First-principles data

Al1 B1 N2 (space group P-6m2) was studied in vdW-DF-C09 (remark: doubtful: it relaxed to a cell whose proportions differ from the given one's by over 8%), where its cell volume per atom equals 10.7 Å³/atom.

ScYN2 (space group P3m1) (on the lattice of ScInN2) was studied in PBEsol, where its min. optical phonon freq. at Γ (imag. as negative) equals 151.6 cm⁻¹, its one-third of the trace of the high-frequency dielectric tensor equals 6.641, its isotropically averaged refractive index n(λ → ∞) equals 2.577 and its birefringence (n$_{e}$ − n$_{o}$) equals 0.052.

Within LDA, Al4 Ge1 (space group R-3m) is found to have an E$_{f}$ of 0.30 eV/atom.

Within HSE06@PBE, Ba2YInTe5 (space group Cmc21) is found to have a theoretical minimum vertical band gap of 1.349 eV. In experiments on Ba2YInTe5 (Cmc21), the band gap is 1.36 eV (powder, diffuse reflectance).

A nanosheet of indium(II) sulfide (uniaxial ε = +2.4% along the shortest lattice translation) was studied in r2SCAN, where its electron affinity (EA) equals 4.40 eV.

Within PBEsol, Mo1 N4 Ti1 Zr2 (space group I-4m2) is found to have an E$_{f}$ of -1.48 eV/atom.

CuAu-type Ga$_{0.5}$In$_{0.5}$As was studied in LDA, where its cell volume per atom equals 24.9 Å³/atom.

Within LDA, Al2 Ga1 N4 Y1 (space group P3m1) is found to have an E$_{f}$ of -1.32 eV/atom.

BaSnS2 (space group R-3m) was studied in PET-OMat-S (machine-learned potential), where its bulk elastic modulus equals 45 GPa.

A nanosheet of bismuth sulphide (uniaxial ε = +1.5% along the shortest lattice translation) was studied in PBE+D3, where its ionization energy equals 6.48 eV.

Within r2SCAN, Mg4 O8 Si1 Sn1 (space group C2/m) is found to have a harmonic mean of the directional hole effective masses of 3.595 m_e.

Within GFN1-xTB (tight binding), a nanosheet of lead monoselenide is found to have a mean 2D Young's modulus of 68.02 N/m.